CsO₃Cl [#160] by PBE0@PBE → computed energy band gap 7.86 eV
SnGeO₂ [#8] by HSEsol → computed energy band gap 2.26 eV
Sc₃InN₄ [#12], C2/m-type order, 46% pairs of dissimilar atoms by PBE → computed energy band gap 0.69 eV
Ca₂SnTiO₆ [#25] by HSE06 → computed energy band gap 4.24 eV
tetragonal lanthanum oxide fluoride, -1.2% [110] uniaxial strain by PBEsol → computed energy band gap 4.61 eV
marcasite-type RuSb2 [Pnnm] by RPBE (remark: doubtful: the gap is so narrow that the bands may be crossed or inverted) → computed energy band gap 0.03 eV; vs observed: band gap 0.29 eV (marcasite, single crystal, electrical resistivity)
Ba₂HfRuO₆ [#225], +1.5% [001] uniaxial strain by HSE06 → computed energy band gap 0.00 eV
In₃Al₂GaN₆ [#157] by PBE → computed energy band gap 0.82 eV
AgNiCu₂ [#8] by PBE → computed energy band gap 0.00 eV
Ti₄PdPt₃Sn₄ [#215] by PBE0 → computed energy band gap 1.80 eV
Li₃Cu [#221] by WC+SOC → computed energy band gap 0.00 eV
Na₅CoSO₂ [#123] by PBE0 → computed energy band gap 3.21 eV
Bi₂As₄Se₆Te₃, two-dimensional crystal by PBE0@PBE → computed energy band gap 1.73 eV
beta-dimagnesium diphosphate by HSE06@PBE → computed energy band gap 7.46 eV
InGaS₂ [#160], under biaxial strain of +2% in the (0001) plane, other dimensions fixed by LDA → computed energy band gap 0.43 eV
TiMoTe₄ [#12], -2% [010] uniaxial strain by LDA → computed energy band gap 0.00 eV